compound  symmetry  case  theory  remark  result  experiment
In7AlP2As6  Pm  -  PBE  -  lattice parameter a 8.600 Å; b-axis lattice constant 4.289 Å; cell parameter along the c axis 12.13 Å; density 4.981 g cm⁻³; mean nearest-neighbour (NN) spacing 2.588 Å; angle between the a and c axes of the conventional cell 90.00 degrees  -
trigonal GaIn$_3$SSe$_3$  No. 156  +3% biaxial strain in (0001), no Poisson relaxation  r²SCAN+rVV10  -  hole effective mass m$_h$* harmonically averaged over directions 0.192 m_0; energy difference ΔE with respect to the unstrained lattice 15.13 meV per atom; average in-plane stress (tensile positive) 2.764 GPa  -
tetragonal FeLa$_2$O$_6$V  No. 123  -  MACE-MPA-0 (machine-learned potential)  -  frequency of the lowest Γ-point optical mode (negative values denote imaginary frequencies) -96.93 cm^-1  -
wurtzite indium mononitride  -  -  AM05  -  V/N 15.6 Å^3/atom  volume 15.39 Å³/atom (diffraction)
rhombohedral GaMgO$_4$Sc  No. 160  -1.6% (0001) biaxial strain  LDA  -  electron effective mass m* 0.41 m_0  -
trigonal Sb$_8$Se$_3$Te  No. 156  -1.2% (0001) biaxial strain  PBEsol  -  computed energy gap 0.00 eV  -
rhombohedral GeO$_6$SnZn$_2$  No. 146  -  MACE-MPA-0 (machine-learned potential)  -  c$_{44}$ 20.57 GPa; Poisson's ratio (Voigt–Reuss–Hill average) 0.375; longitudinal sound velocity v$_l$ (polycrystalline) 5.695 km/s; transverse elastic wave velocity in the polycrystal 2.549 km/s; Debye temperature Θ$_D$ from the average sound velocity 383.4 K  -
trigonal C$_2$GeSi$_3$  No. 156  -  LDA  -  V/N 13.2 Å^3/atom  -
monoclinic FeMo$_3$N$_4$  No. 10  -  PBE  -  mean density of states in a window of roughly ±0.2 eV centred on E$_F$ 0.593 states/eV per atom; spin polarization around the Fermi energy 1.60 %; maximum local spin moment 2.599 μB  -
monoclinic FeSeTe$_3$Ti$_2$  No. 8  -  vdW-DF-C09  -  mean density of states in a window of roughly ±0.2 eV centred on E$_F$ 1.058 states/eV per atom; spin polarization around the Fermi energy -35.53 %; maximum local spin moment 2.587 μB  -
trigonal N$_2$NbTa  No. 156  -  TPSS  -  mean density of states in a window of roughly ±0.2 eV centred on E$_F$ 0.246 states/eV per atom; ⟨v$_F$⟩ 3.318 10⁵ m/s  -
monoclinic O$_4$RuTa  No. 14  -  revPBE  doubtful: it includes the strain energy of another functional's geometry  E$_{form}$ -1.62 eV per atom  -